Calculated properties

compound; space group; system; observed; method; remark; formation enthalpy [eV/atom]
ordered Sn0.3Ge0.3Si0.4; Imm2; -; -; PET-OMAD-S (machine-learned potential); -; 0.10
RbCsPtI6; F-43m; -; -; PET-OMat-S (machine-learned potential); -; -0.95
CsSrFe4As4; C2/m; -; -; rSCAN; doubtful: it includes the strain energy of another functional's geometry; -0.28
RuNiAl2; P4/mmm; -; -; DFT-PBEsol; -; -0.68
Mg4S2SeTe; Imma; Imma order with 62% unlike pairs; -; LAK; doubtful: it includes the strain energy of another functional's geometry; -1.26
Ti2NbW3Al10; P4mm; -; -; PET-OMAD-S (machine-learned potential); -; -0.21
InGa3N4; P-4m2; -; -; PET-MAD-S 1.6 (machine-learned potential); -; -0.50
BiTaSe4; P-6m2; -; -; LAK; doubtful: it includes the strain energy of another functional's geometry; -0.22
TiReTe4; P-6m2; -; -; DFT (r2SCAN); doubtful: it includes the strain energy of another functional's geometry; -0.29
ordered InP0.5As0.5; R3m; -; -; DFT (r2SCAN); doubtful: it includes the strain energy of another functional's geometry; -0.38
ordered Ca0.5Sr0.5HfO3; P4/mmm; -; -; DFT-PBEsol; -; -3.41
NbTaCSi; R3m; -; -; DFT-PBE; -; -0.43
Ca3Zr3In2C2; P-4m2; -; -; DFT-PBEsol; -; -0.29
ordered Cd0.75Zn0.25S0.75Se0.25; P3m1; -; -; PET-MAD-S 1.6 (machine-learned potential); -; -0.82
Sr2LaBiO6; P4/mmm; -; -; MACE-MPA-0 (machine-learned potential); -; -2.29
Sr2FeTaO6; P4/mmm; -; -; DFT-PBEsol; doubtful; -2.69
ScHgInC2; P-4m2; -; -; PET-OMAD-S (machine-learned potential); -; 0.88
ordered Sn0.5Ge0.5Se; Cmc2_1; -; -; rev-vdW-DF2; -; -0.34
CdCuMnO4; Cmcm; -; -; PBE+U; -; -1.23
SnWS2Se2; Cm; -; -; rVV10; -; -0.39
zinc-blende NbN; F-43m; -; NbN (phase not stated): formation enthalpy = -236.4 kJ/mol (298.15 K); PET-OMat-S (machine-learned potential); -; -0.71
Mn2FeCo; Pmm2; -; -; RPBE; doubtful: it includes the strain energy of another functional's geometry; 0.09
CTi3O8; R3m; -; -; DFT-PBEsol; -; -2.46
LiCuH2; P4/mmm; -; -; DFT (LDA); doubtful: it includes the strain energy of another functional's geometry; -0.22
LaGa2; P6/mmm; -; formation enthalpy = -208 kJ/mol (give or take 0.025, by direct synthesis calorimetry); DFT-PBEsol; -; -0.73
MnOsCoNi5; Pmm2; -; -; DFT (r2SCAN); doubtful: it includes the strain energy of another functional's geometry; 0.00
RhNiCuAl3; Amm2; -; -; DFT-PBEsol; -; -0.65
Co5Ag2Cu; P3m1; -; -; DFT (r2SCAN); doubtful: it includes the strain energy of another functional's geometry; 0.25
PbAl2ZrO6; R32; -; -; SevenNet-l3i5 (machine-learned potential); -; -2.51
CuGe2ZrO5; P3m1; -; -; r²SCAN+rVV10; doubtful: it includes the strain energy of another functional's geometry; -1.66
MgZn2S2Te; Imm2; -; -; r²SCAN+D3(BJ); doubtful: it includes the strain energy of another functional's geometry; -0.99
1T-ZrTe2; P-3m1; -; formation enthalpy = -294.1 kJ/mol (powder, 298.15 K, fluorine combustion calorimetry); SevenNet-0 (machine-learned potential); doubtful: it includes the strain energy of another functional's geometry; -0.90